| Crystal | Symmetry | System | Method | Remark | Result | measured |
|---|---|---|---|---|---|---|
| P-3m1 BaMg2P2(0001) on P63/mmc WSe2(0001) | - | - | r²SCAN+rVV10 with HSE06 band edges | - | valence band lineup (BaMg<sub>2</sub>P<sub>2</sub> measured from WSe<sub>2</sub>) 0.607 eV; conduction band lineup (BaMg<sub>2</sub>P<sub>2</sub> measured from WSe<sub>2</sub>) 0.948 eV | - |
| bilayer with MgAl<sub>2</sub>Se<sub>4</sub> on top of MoSe<sub>2</sub> | - | - | r²SCAN+rVV10 | - | interface binding energy 14.0 meV/Å^2; interlayer distance 3.53 angstrom; interface dipole potential step -0.103 eV | - |
| MgHgSe<sub>2</sub> (100) surface | I-42d | - | DFT-r2SCAN | - | γ<sub>surf</sub> 0.38 J/m^2 | - |
| LaRu<sub>2</sub> (111)/hexagonal MoS<sub>2</sub> (0001) interface | - | - | r²SCAN+rVV10 | this method failed a lab check: work of separation | ideal work of separation 1.33 J/m^2 | - |
| ThOTe (001)/CuInSe<sub>2</sub> (101) interface | - | - | r²SCAN+rVV10 | - | ideal work of separation 0.191 J/m^2; closest atomic contact across the interface 3.53 angstrom; interfacial dipole energy -0.00634 eV | - |
| bilayer with ZrSe<sub>2</sub> on top of WSSe | - | - | r²SCAN+rVV10 | - | interface binding energy 15.8 meV/Å^2; interlayer distance 3.48 angstrom; interface dipole potential step 0.113 eV | - |
| fcc Co (110) on top of Rb<sub>2</sub>SnCl<sub>6</sub> (110), lattice match 3 | - | - | r²SCAN+rVV10 with HSE06 band edges | this method failed a lab check: a barrier's change between two metals on one substrate | Φ<sub>Bn</sub> 0.0177 eV; Φ<sub>Bp</sub> 3.76 eV | - |
| monoclinic ZrO2 | P21/c | - | DFT-r2SCAN | - | magnetic moment per atom 0.00 Bohr magnetons per atom | - |
| K<sub>2</sub>S<sub>3</sub> (010)/Cu<sub>2</sub>ZnSnS<sub>4</sub> (100) interface, lattice match 2 | - | - | r²SCAN+rVV10 | - | closest atomic contact across the interface 2.20 angstrom | - |
| SrO (100)/rhombohedral Al<sub>2</sub>O<sub>3</sub> (11-23) heterojunction | - | - | r²SCAN+rVV10 with HSE06 band edges | - | valence band lineup (SrO measured from Al<sub>2</sub>O<sub>3</sub>) 0.538 eV; conduction band lineup (SrO measured from Al<sub>2</sub>O<sub>3</sub>) -2.88 eV | - |
| Fe3Ge | Fm-3m | - | DFT-r2SCAN | - | magnetic moment per atom 1.79 Bohr magnetons per atom | saturation moment per atom 1.323 μB (saturation magnetisation) |
| Sr<sub>2</sub>Nb<sub>2</sub>O<sub>7</sub> (strontium pyroniobate) | Fd-3m | (100) face | DFT-r2SCAN | - | γ<sub>surf</sub> 1.24 J/m^2 | - |
| VNi<sub>3</sub> (001)/In<sub>2</sub>S<sub>3</sub> (001) interface | - | - | r²SCAN+rVV10 | this method failed a lab check: work of separation | ideal work of separation 2.31 J/m^2 | - |
| Cd<sub>0.4375</sub>Mg<sub>0.5625</sub>Se<sub>0.3125</sub>Te<sub>0.6875</sub>/Cd<sub>0.4375</sub>Mg<sub>0.5625</sub>Se<sub>0.625</sub>Te<sub>0.375</sub> (substrate: Zn<sub>0.625</sub>Cd<sub>0.375</sub>Te(001)) | - | - | HSE06 + SOC | - | conduction band lineup (Cd<sub>0.4375</sub>Mg<sub>0.5625</sub>Se<sub>0.625</sub>Te<sub>0.375</sub> measured from Cd<sub>0.4375</sub>Mg<sub>0.5625</sub>Se<sub>0.3125</sub>Te<sub>0.6875</sub>) -0.148 eV; valence band lineup (Cd<sub>0.4375</sub>Mg<sub>0.5625</sub>Se<sub>0.3125</sub>Te<sub>0.6875</sub> measured from Cd<sub>0.4375</sub>Mg<sub>0.5625</sub>Se<sub>0.625</sub>Te<sub>0.375</sub>) 0.200 eV; calculated energy gap of Cd<sub>0.4375</sub>Mg<sub>0.5625</sub>Se<sub>0.3125</sub>Te<sub>0.6875</sub> 1.98 eV; calculated energy gap of Cd<sub>0.4375</sub>Mg<sub>0.5625</sub>Se<sub>0.625</sub>Te<sub>0.375</sub> 2.03 eV | - |
| Al (100) on top of Bi<sub>12</sub>SiO<sub>20</sub> (100) | - | - | r²SCAN+rVV10 with HSE06 band edges | this method failed a lab check: a barrier's change between two metals on one substrate | Φ<sub>Bn</sub> 0.411 eV; Φ<sub>Bp</sub> 2.96 eV | - |
| TiAlN<sub>2</sub> (001) [rock salt (100)]/ferroelectric orthorhombic ZrO<sub>2</sub> (110) interface | - | - | r²SCAN+rVV10 | this method failed a lab check: work of separation | ideal work of separation 2.02 J/m^2 | - |
| Pm-3m FeNi3(110) on P6/mmm Li3N(10-10) | - | - | r²SCAN+rVV10 with HSE06 band edges | this method failed a lab check: a barrier's change between two metals on one substrate | Φ<sub>Bn</sub> 0.168 eV; Φ<sub>Bp</sub> 1.84 eV | - |
| Pt (100)/NiSb (10-11) interface | - | - | r²SCAN+rVV10 | - | ideal work of separation 3.91 J/m^2; closest atomic contact across the interface 2.51 angstrom; ΔΦ (Pt relative to NiSb) 1.34 eV | - |
| monolayer ZrNCl on PdTe2 | - | - | r²SCAN+rVV10 | - | rigid work of separation 0.214 J/m^2; interlayer distance 3.54 angstrom; contact work function 4.79 eV; vacuum level shift on adding the 2D layer 0.0173 eV | - |
| Ru(0001) on MoN(10−11) (δ-MoN structure) | - | - | r²SCAN+rVV10 | - | ideal work of separation 3.98 J/m^2; W<sub>adh</sub> (upper limit 2 × metal surface energy) 3.98 J/m^2; wetting angle 76.9 degrees; interfacial distance 1.73 angstrom | - |
| Sc<sub>2</sub>MoAl<sub>3</sub> | R-3m | - | DFT-r2SCAN | the magnetic order is undecided | maximum local magnetic moment 0.21 μB; magnetization 0.00 T; unsigned degree of spin polarisation at E<sub>F</sub> 0.00 %; magnetic energy difference ΔE = E<sub>other</sub> − E<sub>FM</sub> (lowest-energy other order) -2 meV per magnetic atom | - |
| MgI<sub>2</sub> (0001)/SrSb<sub>2</sub>O<sub>6</sub> (10-11) interface | - | - | r²SCAN+rVV10 | - | ideal work of separation 0.244 J/m^2; closest atomic contact across the interface 3.26 angstrom; interfacial dipole energy -0.331 eV | - |
| ScN (100)/Na<sub>3</sub>OCl (100) heterojunction | - | - | r²SCAN+rVV10 with HSE06 band edges | - | valence band lineup (ScN measured from Na<sub>3</sub>OCl) 3.00 eV; conduction band lineup (ScN measured from Na<sub>3</sub>OCl) 0.258 eV | - |
| BaZrO<sub>3</sub> (100)/UO<sub>3</sub> (100) heterojunction | - | - | r²SCAN+rVV10 with HSE06 band edges | - | valence band lineup (BaZrO<sub>3</sub> measured from UO<sub>3</sub>) -0.939 eV; conduction band lineup (BaZrO<sub>3</sub> measured from UO<sub>3</sub>) 1.40 eV | - |